r2SCANh predicts that orthorhombic PtSnS (platinum tin sulfide) [Pmn2<sub>1</sub>] has a volume of 20.0 Å3/atom.

r2SCAN meta-GGA predicts that cubic Ba-Ag-Bi compound Ba<sub>2</sub>AgBi [Fm-3m] has a net magnetization of 0.00 μB per atom.

GGA-PBE gives hexagonal Hf<sub>2</sub>Ru<sub>3</sub>Si (hafnium ruthenium silicide) [P6<sub>3</sub>/mmc] (wavelength: 450, thickness: 10) a C* of 3, a solar absorptance α<sub>s</sub> (flat surface) of 36 %, a light transmittance τ<sub>v</sub> of a layer of thickness 10 nm under daylight illumination of 16 %, a width of the hyperbolic energy window of 0.00 eV and a reflectance contrast between polarisations at 450 nm of 9 points.

phonons alone in PBEsol, at 300 K predicts that antiperovskite Sc<sub>3</sub>InB has an electron MFP at 300 K of 2.3 nm.

HSE06 hybrid DFT predicts that rhombohedral ZnCN<sub>2</sub> (zinc cyanamide) [R-3m] has a heat of formation of -0.01 eV per atom.

r2SCAN meta-GGA gives orthorhombic BiSbS<sub>2</sub>I<sub>2</sub> [Pmn2<sub>1</sub>] a theoretical bandgap of 1.93 eV.

HSE06 hybrid DFT predicts that tetragonal barium cyanamide has a theoretical minimum direct band gap of 4.03 eV.

r2SCAN meta-GGA predicts that CaYBC2 [P21/m] has a net magnetization of 0.00 μB per atom.

r2SCAN meta-GGA predicts that NaLiAl [Imma] has a ρ of 1.43 g/cc, a cohesive energy per atom of 2.08 eV per atom and a N(E<sub>F</sub>) of 0.36 per eV per atom.

r2SCAN meta-GGA gives cubic ScRh<sub>3</sub>B (scandium rhodium boride) [Pm-3m] a r2SCAN electron-phonon resistivity at 300 K in the lowest-resistivity direction of 27.82 μΩ-cm, a resistivity ratio of the least conductive to the most conductive direction at the r2SCAN level of 1, a phonon-limited resistivity at 77 K from the Ziman formula (r2SCAN) of 4.50 μΩ-cm, a temperature coefficient of resistivity (TCR) due to electron-phonon scattering at 300 K, calculated with r2SCAN of 0.365 % per K, a Drude mean free time of electrons at 300 K from the r2SCAN functional of 12.7 fs and an intraband plasma energy at the r2SCAN level of 3.72 eV.

GGA-PBEsol predicts that trigonal Pd-Pt-Sn compound PdPtSn<sub>2</sub> [P-3m1] has a resistivity of a square wire of width 8 nm at 300 K of 15.8 μΩ-cm.

r2SCAN+rVV10 predicts that CsMgI3 [P63/mmc] has a heat of formation of -1.48 eV per atom.

In the lab, I2O5 (P21/c) shows a highest zone-centre phonon of 834 cm⁻¹ (Raman spectroscopy). GGA-PBEsol predicts that monoclinic I<sub>2</sub>O<sub>5</sub> (iodine pentoxide) [C2] (window: 120 400) has a position of the strongest Raman peak between 120 and 400 cm⁻¹ of 121 cm⁻¹, a Raman scattering efficiency of the strongest peak in the 120–400 cm⁻¹ range of 1042.0 10⁻⁹ per cm and steradian, a total Raman scattering efficiency in the 120–400 cm⁻¹ range (excluding LO modes) of 3020.9 10⁻⁹ per cm and steradian, a fraction of the full spectrum's integrated Raman intensity due to the strongest line from 120 to 400 cm⁻¹ of 14 % and a highest Γ-point phonon frequency without LO–TO splitting of 782 cm⁻¹.

r2SCAN+rVV10 predicts that PbGe2Br3Cl3 [P1] has a lowest zone-center optical phonon frequency of 30 cm⁻¹, a maximum phonon frequency ω<sub>max</sub> at Γ (with NAC) of 293 cm⁻¹, a total width of the hyperbolic bands of 209 cm⁻¹ and a lowest polar transverse optical phonon frequency ω<sub>TO</sub> of 30 cm⁻¹.

r2SCAN+rVV10 gives orthorhombic CsNaPdP<sub>2</sub> (cesium sodium palladium phosphide) [Cmcm] (remark: without LO-TO splitting) a highest Γ-point phonon frequency of 500 cm⁻¹.

r2SCAN meta-GGA gives orthorhombic NaMgAlF<sub>6</sub> (sodium magnesium aluminum fluoride) [Imma] a volume of 13.6 Å3/atom.

r2SCAN+rVV10 gives hexagonal KCu<sub>4</sub>P<sub>2</sub> (potassium copper phosphide) [P6<sub>3</sub>/mmc] a ρ of 5.18 g/cc, a formation energy with respect to competing phases of -9 meV/atom, a cohesive energy per atom of 3.76 eV per atom and a N(E<sub>F</sub>) of 0.23 per eV per atom.

GGA-PBEsol predicts that hexagonal NbReSi (niobium rhenium silicide) [P-62m] has a volume of 14.7 Å3/atom.

In the lab, PbMoO4 (I41/a) shows a volume of 14.88 Å³/atom (diffraction). r2SCAN+rVV10 predicts that wulfenite (lead molybdate) [I4<sub>1</sub>/a] has a volume of 14.7 Å3/atom.

r2SCAN meta-GGA gives half-Heusler VCoGe a volume of 13.6 Å3/atom.

r2SCAN+rVV10 gives tetragonal Li-Mn-Bi compound LiMnBi [P4/nmm] a net magnetization of 0.00 μB per atom.

r2SCAN+rVV10 gives orthorhombic Tl<sub>3</sub>OBr [Pmma] a CBM effective mass of 0.25 m_e.

r2SCAN+rVV10 predicts that K3ScCl6 [P21/c] has a net magnetization of 0.00 μB per atom.

r2SCAN, of the electrons alone, at long wavelengths predicts that trigonal LaZnGeI [P-3m1] has a refractive index (RI) of 3.251 and a birefringence Δn of 0.961.